{"compound": "cubic MoC", "space_group": "Fm-3m", "system": "at 3 GPa", "method": "PET-OMAD-S (machine-learned potential)", "shear modulus (Hill average) [GPa]": 118.5, "Young's modulus (Hill average) [GPa]": 318.8, "elastic constant C11 [GPa]": 662.8, "elastic constant C12 [GPa]": 183.9, "elastic constant C44 [GPa]": 70.88, "Poisson's ratio (Hill average)": 0.345, "measured": "MoC (hexagonal) at ambient pressure: Poisson's ratio 0.204"}
{"compound": "GdAgZrO₄", "space_group": "#57", "method": "PBE+U", "energy of formation [eV per atom]": -3.09}
{"compound": "RbScNb₂O₆", "space_group": "#121", "system": "at the lattice parameters of RbScRu₂O₆", "method": "PBEsol", "density of states within about 0.2 eV of the Fermi level [states/eV per atom]": 0.525}
{"compound": "hafnium germanate (HfGeO₄)", "space_group": "#65", "system": "biaxial ε_∥ = -1%, (001) plane", "method": "HSE06@PBE", "calculated band gap [eV]": 3.60}
{"compound": "marcasite-type osmium diphosphide", "system": "+2% strain applied along the [100] axis", "method": "MACE-MPA-0 (machine-learned potential)", "energy relative to the unstrained cell [meV/atom]": 5.273, "uniaxial stress, positive in tension [GPa]": 5.736}
{"compound": "GeSi₂N₄", "space_group": "#160", "system": "+2.4% strain applied along the [11̄00] axis", "method": "PBE", "lattice constant a [Å]": 5.728, "lattice constant c [Å]": 13.84, "density [g/cm³]": 4.754, "mean distance to the nearest neighbour [Å]": 1.870, "shortest distance from N to its first shell of neighbours [Å]": 1.818, "longest distance from N to its first shell of neighbours [Å]": 2.016}
{"compound": "Li₂TaNbO₆", "space_group": "#146", "method": "RPBE", "remark": "doubtful", "mean electron mass [electron masses]": 3.04}
{"compound": "KAuCl₂", "space_group": "#38", "method": "revPBE", "hole mass (harmonic mean over directions) [m_e]": 1.425}
{"compound": "In₂Ga₅As₇", "space_group": "#160", "system": "biaxial ε_∥ = +1%, (0001) plane", "method": "LDA", "volume [Å³ per atom]": 24.1}
{"compound": "scandium orthoaluminate (ScAlO₃)", "space_group": "#161", "system": "biaxial ε_∥ = +1.6%, (0001) plane", "method": "rigid-ion Morse (force field)", "volume [Å³ per atom]": 10.2, "measured": "unstrained ScAlO3 (Pnma): volume 9.30 Å³/atom (293 K, diffraction)"}
{"compound": "LaCo₂BiO₆", "space_group": "#155", "system": "at the lattice parameters of LaTi₂BiO₆", "method": "PBEsol", "mean distance to the nearest neighbour [Å]": 2.082, "mean distance from the Co site to its 6 nearest neighbours [Å]": 2.000}
{"compound": "HfO2", "space_group": "P42/nmc", "method": "r2SCAN", "volume [Å³ per atom]": 11.1, "measured": "HfO2 (P21/c): volume 11.53 Å³/atom (diffraction)"}
{"compound": "Sn₅Si₇", "space_group": "#8", "system": "biaxial ε_∥ = -1%, (001) plane", "method": "r2SCAN", "density of states within about 0.4 eV of the Fermi level [states/eV per atom]": 0.066, "energy relative to the unstrained cell [meV/atom]": 2.386, "mean in-plane stress, positive in tension [GPa]": -1.469}
{"compound": "cubic argentous oxide", "space_group": "#224", "method": "optB88-vdW", "elastic constant C11 [GPa]": 75.66, "elastic constant C12 [GPa]": 76.23, "elastic constant C44 [GPa]": -1.96}
{"compound": "Li₄Ti₂SiGeO₁₀", "space_group": "#115", "system": "biaxial ε_∥ = +1.2%, (001) plane", "method": "PBEsol", "strain normal to the (001) plane [%]": -1.876}
{"compound": "barium manganese arsenide (BaMn₂As₂)", "space_group": "#139", "system": "biaxial ε_∥ = +2%, (110) plane", "method": "PBEsol", "volume [Å³ per atom]": 21.5}
{"compound": "ZrTi₄N₅", "space_group": "#166", "system": "biaxial ε_∥ = +0.8%, (0001) plane", "method": "MACE-MPA-0 (machine-learned potential)", "energy relative to the unstrained cell [meV/atom]": 1.805, "mean in-plane stress, positive in tension [GPa]": 3.553}
{"compound": "HfSiC₂", "space_group": "#156", "method": "PET-OMat-S (machine-learned potential)", "energy of formation [eV per atom]": -0.12}
{"compound": "Ruddlesden-Popper Sr2HfO4", "space_group": "I4/mmm", "system": "at 4 GPa", "method": "HSE06@PBE", "calculated smallest direct gap [eV]": 5.674}
{"compound": "barium titanium oxide (BaTiO₃)", "space_group": "#38", "system": "biaxial ε_∥ = +2.4%, (100) plane", "method": "PBEsol", "calculated smallest direct gap [eV]": 2.963, "measured": "unstrained BaTiO3 (P4mm): smallest direct gap 3.05 eV (298 K, optical absorption)"}
{"compound": "InScN₂", "space_group": "#156", "method": "PET-MAD-S 1.6 (machine-learned potential)", "elastic constant C44 [GPa]": 53.79}
{"compound": "LuScTa₂O₈", "space_group": "#3", "method": "PBE", "energy of formation [eV per atom]": -3.21}
{"compound": "Sc₂GaAlS₆", "space_group": "#146", "system": "+1% strain applied along the [0001] axis", "method": "PBEsol", "volume [Å³ per atom]": 19.3}
{"compound": "GaAl2B2N5", "space_group": "R3m", "system": "R3m order with 12% unlike pairs", "method": "r2SCAN", "volume [Å³ per atom]": 8.8}